Simulation summary

At the HSE06 level, Ba2Sr4N3H3 (space group C2/m) (+1.5% biaxial strain in the (010) plane) shows a calculated smallest direct gap of 2.603 eV, an energy relative to the unstrained cell of 2.225 meV/atom and a mean in-plane stress, positive in tension of 1.124 GPa.

According to HSE06, In2B2Al3P7 (space group R3m) has a calculated smallest direct gap of 0.931 eV.

At the r2SCAN+rVV10 level, rhombohedral ferric bromide (space group R3̄) (at 2 GPa) shows a calculated smallest direct gap of 1.078 eV.

At the rVV10 level, C8H8BrNO2 (space group P21) (at 1 GPa) shows a calculated smallest direct gap of 2.449 eV.

At the HSE06 level, Na3Ba3As2Bi (space group P-62m) (at 4.5 GPa) shows a calculated smallest direct gap of 1.327 eV and a hole mass (harmonic mean over directions) of 0.295 m_e.

According to HSE06, orthorhombic cadmium tin arsenide (space group Ama2) (-1.5% equibiaxial strain in (001)) (remark: doubtful) has a calculated smallest direct gap of 0.339 eV. In experiments on unstrained CdSnAs2 (chalcopyrite, I-42d), the band gap is 0.26 eV (298 K).

At the HSE06 level, Cd3STe2 (space group Imm2) (-3% biaxial strain in the (001) plane) shows a calculated smallest direct gap of 1.066 eV.

According to WC, rhombohedral As2 Ba1 Mg2 O8 (space group R3̄) has a calculated smallest direct gap of 3.893 eV.

At the HSE06 level, monoclinic F3 In2 P3 Sc2 (space group C2) (+1.5% [010] uniaxial strain) shows a calculated smallest direct gap of 1.404 eV, an energy relative to the unstrained cell of 0.597 meV/atom and a uniaxial stress, positive in tension of 0.678 GPa.

At the M08-HX level, orthorhombic Bi1 In1 Pb2 S5 (space group Cmc2₁) shows a calculated smallest direct gap of 4.596 eV.

According to HSE06, Ag2ZnSiTe4 (space group I-4) has a calculated smallest direct gap of 1.557 eV and a hole mass (harmonic mean over directions) of 0.275 m_e.

According to r2SCAN0, B20 RuGe (space group P213) (+1.5% uniaxial strain along [001], other dimensions held) (remark: doubtful) has a calculated smallest direct gap of 1.459 eV. In experiments on unstrained RuGe (B20 cubic, P213), the band gap is 0.15 eV (ceramic, electrical resistivity).